First-principles data

According to DFT (r2SCAN), CdZn3S3Te in P3m1 has a V/N of 23 Å³/atom. At the SevenNet-0 (machine-learned potential) level, ScHfS in P4/nmm shows a V/N of 19 Å³/atom. According to DFT (r2SCAN), cubic antiperovskite Ca3GeO in Pm-3m (pressure: 4 GPa) has a V/N of 20 Å³/atom. In the lab, Ca3GeO (Pm-3m) at ambient pressure shows a volume of 21.14 Å³/atom (diffraction). At the SevenNet-0+D3(BJ) (machine-learned potential) level, YScO3 in Imma (pressure: 5 GPa) shows a V/N of 12 Å³/atom. At the MACE-MPA-0 (machine-learned potential) level, Lu2NBi in P4/nmm shows a V/N of 22 Å³/atom. At the MACE-MPA-0 (machine-learned potential) level, K2CaIBr3 in Cm (ε_[010] = +1%, uniaxial) shows a V/N of 37 Å³/atom. According to hybrid DFT (HSE06), Ba2LaTaS6 in R-3 has a V/N of 27 Å³/atom. According to optPBE-vdW, TiSn2 in I4/mcm has a V/N of 23 Å³/atom. At the DFT (r2SCAN) level, Sn3C5 in P-43m shows a V/N of 13 Å³/atom. According to hybrid DFT (HSE06), CoNiGe2 in Pmc21 has a V/N of 13 Å³/atom. At the PET-OMAD-S (machine-learned potential) level, AlWN3 in Ama2 shows a V/N of 13 Å³/atom. According to PBEsol+D3, Ba3Sb2O8 in R-3m (biaxially strained by -1.2% in the (0001) plane) has a V/N of 17 Å³/atom.